Calculated properties

LuTiNO2 [I212121]
functional: MACE-MPA-0+D3(BJ) (machine-learned potential)
formation energy: -2.88 eV per atom

SnSTe [I2$_{1}$2$_{1}$2$_{1}$], uniaxially strained by -2% along [100]
functional: SevenNet-l3i5+D3(BJ) (machine-learned potential)
remark: doubtful: it relaxed to a cell whose proportions differ from the given one's by over 8%
softest optical mode frequency at q = 0 (negative if unstable): 15.17 cm⁻¹

ordered Si$_{0.5}$Sn$_{0.5}$ [P$\bar{6}$m2], at a pressure of 1.5 GPa
functional: r2SCAN+D3(BJ)
cell volume per atom: 26.2 Å^3/atom

Ba$_{2}$WMoO$_{8}$ [I$\bar{4}$]
functional: r2SCANh
theoretical energy band gap: 5.55 eV

YScZr [I4mm]
functional: DFT-PBEsol
cell parameter a: 3.275 Å
unit-cell parameter c: 14.10 Å
D$_{calc}$: 4.946 g cm⁻³
average nearest-neighbor distance: 3.173 Å

Ag$_{4}$Au$_{2}$TaNbS$_{8}$ [P$\bar{4}$m2]
functional: PET-MAD-S 1.6 (machine-learned potential)
formation energy: -0.54 eV per atom

Ca2Al2S5 [Ima2]
functional: DFT (r2SCAN)
static relative permittivity: 13.8

ordered W$_{0.5}$Mo$_{1.5}$Nb [Cmmm]
functional: PET-OMat-S (machine-learned potential)
arithmetic mean of the Voigt and Reuss shear moduli: 81.87 GPa
isotropic Young's modulus in the Voigt–Reuss–Hill (VRH) scheme: 219.6 GPa
ν$_{H}$: 0.341
longitudinal sound velocity v$_{l}$ (polycrystalline): 5.568 km s⁻¹
transverse sound velocity v$_{t}$ of the polycrystalline aggregate: 2.733 km s⁻¹
Debye temperature from elastic constants: 358.2 K

CrRh4 [I4/m], +0.5% uniaxial strain along [100]
functional: DFT (r2SCAN)
magnetic moment per atom: 0.34 μB per atom

Tl$_{4}$SbPBi$_{2}$ [I$\bar{4}$]
functional: MACE-MPA-0 (machine-learned potential)
stiffness matrix element C44: 3.54 GPa
ν$_{H}$: 0.431
longitudinal sound velocity v$_{l}$ (polycrystalline): 2.210 km s⁻¹
transverse sound velocity v$_{t}$ of the polycrystalline aggregate: 0.767 km s⁻¹
Debye temperature from elastic constants: 77.97 K

FeNi$_{3}$Al$_{4}$ [P4/mmm]
functional: hybrid DFT (HSE06)
cell volume per atom: 11.6 Å^3/atom

BeZn$_{2}$S$_{3}$ [Imm2]
functional: DFT-PBEsol
directionally averaged hole effective mass (harmonic mean): 0.454 m0
arithmetic mean of the Voigt and Reuss shear moduli: 42.67 GPa
isotropic Young's modulus in the Voigt–Reuss–Hill (VRH) scheme: 109.5 GPa
ν$_{H}$: 0.283
longitudinal sound velocity v$_{l}$ (polycrystalline): 6.135 km s⁻¹

Ti$_{2}$Ni [I4/mmm], at the lattice parameters of Ti$_{2}$Pd
functional: DFT (r2SCAN)
remark: without LO-TO splitting
highest phonon wavenumber at q = 0 (without LO–TO splitting): 283 cm⁻¹

β′-molybdenum trioxide, (001)-plane biaxial strain: -2%
functional: DFT (r2SCAN)
softest optical mode frequency at q = 0 (negative if unstable): 72.63 cm⁻¹
one-third of the trace of the high-frequency dielectric tensor: 5.525
directionally averaged long-wavelength refractive index: 2.350
lab value: unstrained MoO3 (Pnma): electronic permittivity = 5.31, refractive index = 2.3

Y$_{2}$Ni$_{3}$P$_{4}$ [P$\bar{4}$m2]
functional: DFT (r2SCAN)
formation energy: -1.14 eV per atom

Au$_{2}$ZnSnSe$_{3}$S [Cm]
functional: DFT (r2SCAN)
formation energy: -0.30 eV per atom

β-V2O5 [P21/m]
functional: PET-MAD-S 1.6+D3(BJ) (machine-learned potential)
cell volume per atom: 11.2 Å^3/atom
lab value: V2O5 (Pmmn): volume = 12.91 Å³/atom (diffraction)

Cd$_{7}$S$_{3}$Te$_{4}$ [Imm2]
functional: DFT-PBEsol
remark: without LO-TO splitting
highest phonon wavenumber at q = 0 (without LO–TO splitting): 279 cm⁻¹

Sr$_{2}$TeBr$_{2}$ [R$\bar{3}$m]
functional: DFT (LDA)
bulk modulus K: 21 GPa

BiSc$_{3}$In$_{2}$N$_{6}$ [P3m1]
functional: GW (G0W0@HSE06)
theoretical minimum direct energy gap: 2.607 eV

LuScCu$_{2}$O$_{2}$Te$_{2}$ [P4mm]
functional: PBEsol+U+D3(BJ)-ATM
cell volume per atom: 16.4 Å^3/atom

ordered MgTe$_{0.25}$Se$_{0.75}$ [P$\bar{4}$3m]
functional: hybrid DFT (HSE06)
remark: doubtful: it includes the strain energy of another functional's geometry
ΔE$_{mix}$ vs. F$\bar{4}$3m MgTe and F$\bar{4}$3m MgSe: 17.78 meV per atom

Ga$_{2}$SnTe [I$\bar{4}$2d]
functional: B1WC
cell volume per atom: 29.1 Å^3/atom

Ta$_{2}$GaC MAX phase, (0001)-plane biaxial strain: -2.4%
functional: DFT-PBEsol
softest optical mode frequency at q = 0 (negative if unstable): 62.08 cm⁻¹